First-principles data

SevenNet-0 (machine-learned potential) predicts that antifluorite Li$_2$S (space group Fm$\bar{3}$m) has a volume of 15.6 Å³/atom. As measured, it has a volume of 15.62 Å³/atom (diffraction).

r²SCAN predicts that trigonal Ti$_3$WAl$_2$C$_2$ (space group P3m1) has a volume of 13.6 Å³/atom.

PBEsol predicts that tetragonal Pt$_2$Si (space group I4/mmm) (uniaxial [100] strain of +2.25%) has a volume of 15.4 Å³/atom. In experiments on unstrained Pt2Si (I4/mmm), the volume is 15.49 Å³/atom (diffraction).

PET-OMat-S+D3(BJ) (machine-learned potential) predicts that GeSiC2 (space group P-4m2) (+1% biaxial strain in the (100) plane) has a volume of 11.2 Å³/atom.

PBEsol gives L12 Ni3Ge (space group Pm-3m) (+0.8% uniaxial strain along [111]) a volume of 11.0 Å³/atom.

PET-OMat-S (machine-learned potential) predicts that zinc-blende CdTe (space group F-43m) (+3% uniaxial strain along [001]) has a volume of 36.6 Å³/atom. As measured, unstrained CdTe (F-43m) has a volume of 34.01 Å³/atom (diffraction).

LDA predicts that bcc Li has a volume of 18.5 Å³/atom. In the lab, Li (Im-3m) shows a volume of 21.61 Å³/atom (293 K, diffraction).

PBEsol gives C15 SrRh$_2$ a volume of 18.5 Å³/atom.

PW91 predicts that silver subfluoride (Ag$_2$F) has a volume of 15.4 Å³/atom. In the lab, Ag2F (P-3m1) shows a volume of 14.56 Å³/atom (diffraction).

PBEsol gives GeSi3 (space group P3m1) (-0.5% uniaxial strain along [0001]) a volume of 20.5 Å³/atom.

PBEsol predicts that tetragonal KTcSe$_4$ (space group I4$_1$/a) has a volume of 30.1 Å³/atom.

r²SCAN gives cubic ScN a volume of 11.5 Å³/atom. Measurements on it find a volume of 11.39 Å³/atom (diffraction).

PBE+D4 gives Bi2O2Se (space group I4/mmm) a volume of 18.6 Å³/atom. Experiment gives it a volume of 18.49 Å³/atom (diffraction).

r²SCAN gives rock-salt TaC (space group Fm$\bar{3}$m) (+1% biaxial strain parallel to (001)) a volume of 11.3 Å³/atom. When unstrained TaC (Fm-3m) is measured, the volume is 11.04 Å³/atom (diffraction).

PET-MAD-S 1.6 (machine-learned potential) gives tetragonal LaIrSi$_3$ (space group I4mm) a volume of 18.1 Å³/atom. As measured, it has a volume of 18.04 Å³/atom (diffraction).

LDA gives tetragonal ordered AlAs$_{0.5}$Sb$_{0.5}$ (space group P$\bar{4}$m2) a volume of 25.3 Å³/atom.